DFT results

MnZn [Pm3̄m]; GGA-PBEsol; lattice constant a 2.939 Å; density 7.868 g/cm³; mean distance to the nearest neighbour 2.545 Å; shortest distance between two atoms 2.545 Å; vs observed: a = 3.07 Å (diffraction)
GeSi5N8 [I-4], Ga substituting for Si (site 1 of 2), 1 in 10; GGA-PBE; lattice constant a 6.594 Å; lattice constant c 6.615 Å; mean distance from the doped site to its 4 nearest neighbours 1.919 Å; change in volume per atom 2.246 %
α-strontium disilicide, Ba-for-Sr substitution (Ba_{Sr}), 25% Ba; r2SCAN meta-GGA; lattice constant a 6.592 Å; mean distance from the doped site to its 8 nearest neighbours 3.351 Å; change in volume per atom 2.405 %
Sn3SiGe4 [P3m1]; GGA-PBE; lattice constant a 4.280 Å; lattice constant c 14.07 Å